DFT results

## hexagonal AsFe₆P₂ [P6̄]
DFT-PBE results
mean atomic volume: 11.6 Å³/atom

## cubic CaO₆Sn₂Sr [Fm3̄m]
revPBE results
mean atomic volume: 13.8 Å³/atom

## tetragonal ClFRb₂ [P4/mmm]
DFT (LDA) results
mean atomic volume: 27.6 Å³/atom

## triclinic Ga₂InN₈Sc₅ [P1]
PET-MAD-S 1.6+D3(BJ) (machine-learned potential) results
mean atomic volume: 13.0 Å³/atom

## tetragonal O₂Ta [I4₁/amd]
DFT-PBEsol results
mean atomic volume: 11.7 Å³/atom
experimental value: O2Ta (I41/a): volume 11.31 Å³/atom (diffraction)

## rhombohedral Ca₂ClF₃ [R3m]
DFT-PBE results
mean atomic volume: 17.4 Å³/atom

## monoclinic Ag₆AuIn₄Ni [Cm]
DFT-r2SCAN results
mean atomic volume: 18.2 Å³/atom

## Y2ScAlN4 [R-3m]
DFT-PBE results
mean atomic volume: 12.4 Å³/atom

## orthorhombic La₂O₂STe [Aem2]
MACE-MPA-0 (machine-learned potential) results
mean atomic volume: 21.5 Å³/atom

## BaPbTiSnO6 [F-43m]
DFT-PBE results
mean atomic volume: 13.5 Å³/atom

## rhombohedral CuTa [R3̄m]
MACE-MPA-0 (machine-learned potential) results
mean atomic volume: 15.3 Å³/atom

## CuAu-ordered GaInSb₂
DFT (LDA) results
mean atomic volume: 30.3 Å³/atom